First-principles data

Task: estimate the PBE result for monoclinic C1 N2 Nb3 (C2/m) (biaxial ε$_{∥}$ = -1.5%, (001) plane).
Answer: volume per atom 10.9 A^3/atom

Task: estimate the LDA result for orthorhombic Mn1 Ni6 Pt1 (Pmm2).
Answer: calculated band gap E$_{g}$ 0.00 eV

Task: estimate the optB88-vdW result for rhombohedral Bi1 S1 Sb1 Te2 (R3m).
Answer: formation enthalpy -0.27 eV/atom

Q: What does PBE give for TiAl2 (Cmmm) (-1% uniaxial strain along [010])?
A: The density of states N(E) averaged over approximately E$_{F}$ ± 0.2 eV is 0.440 states/eV per atom, the strain energy is 0.949 meV/atom and the σ$_{uniaxial}$ (tensile > 0) is -1.796 GPa.

Q: What does PBE give for trigonal ordered Ge$_{1.5}$Si$_{1.5}$N$_{4}$ (P31c)?
A: The calculated band gap E$_{g}$ is 3.70 eV.

Q: What does PBE give for trigonal ordered Ge$_{0.125}$Si$_{0.875}$C (P3m1) (+1.5% [0001] uniaxial strain)?
A: The orientationally averaged effective hole mass (harmonic average) is 0.599 m0, the strain energy is 3.700 meV/atom and the σ$_{uniaxial}$ (tensile > 0) is 7.410 GPa.

Task: estimate the PBE+U result for orthorhombic C2 Gd1 Mo1 (Pnma).
Answer: net magnetic moment μ 0.00 μ_B/atom

Task: estimate the r2SCAN result for orthorhombic ordered Sn$_{0.5}$Si$_{0.5}$O$_{2}$ (Pmma) (4.5 GPa).
Answer: lattice parameter a 5.438 Å, length of lattice vector b 5.616 Å, lattice parameter c 8.368 Å, crystallographic density D$_{x}$ 2.739 g cm⁻³, mean distance to the closest neighbouring atom 1.687 Å and d$_{min}$(O–first shell) 1.590 Å

Task: estimate the PBE result for orthorhombic Hf3 Mo1 N2 (Amm2).
Answer: lattice parameter a 3.222 Å, length of lattice vector b 7.529 Å, lattice parameter c 7.243 Å, crystallographic density D$_{x}$ 12.46 g cm⁻³, mean distance to the closest neighbouring atom 2.151 Å and d$_{min}$(Hf–first shell) 2.168 Å

Q: What does PET-MAD-S 1.6 (machine-learned potential) give for B1 YS?
A: The volume per atom is 21.2 A^3/atom.
In the lab, YS (Fm-3m) shows a volume of 20.65 Å³/atom (diffraction).

Task: estimate the GLLB-SC result for hexagonal ordered Hg$_{0.5}$Zn$_{0.5}$S (P6$_{3}$mc).
Answer: orientationally averaged effective hole mass (harmonic average) 0.323 m0

Q: What does vdW-DF-C09 give for L21 TiNi$_{2}$Ga?
A: The volume per atom is 12.4 A^3/atom.
In experiments on it, the volume is 12.71 Å³/atom (diffraction).